Formula	Space group	Method	Magnetic moment [μB per atom]	measured
Ti2CuIn	I4/mmm	r²SCAN	0.0	-
monoclinic Sc2MnSe4	C2/m	r²SCAN	0.0	Sc2MnSe4 (Fd-3m): saturation moment per atom 0.6786 μB (single crystal, in a saturating field, 0.5 K, pulsed-field magnetization to 23 T)
orthorhombic VTa3	Cmcm	r²SCAN	0.0	-
cubic NiCrTi2	Fm-3m	r²SCAN	0.0	-
trigonal SnCoNiF6	P312	r2SCAN+U	0.0	-
tetragonal Co2ZrSc	P4/mmm	r²SCAN	0.3	-
tetragonal Rh2YbGdB2N2	P4mm	r²SCAN	0.0	-
HfCr2	Cmcm	r²SCAN	0.0	-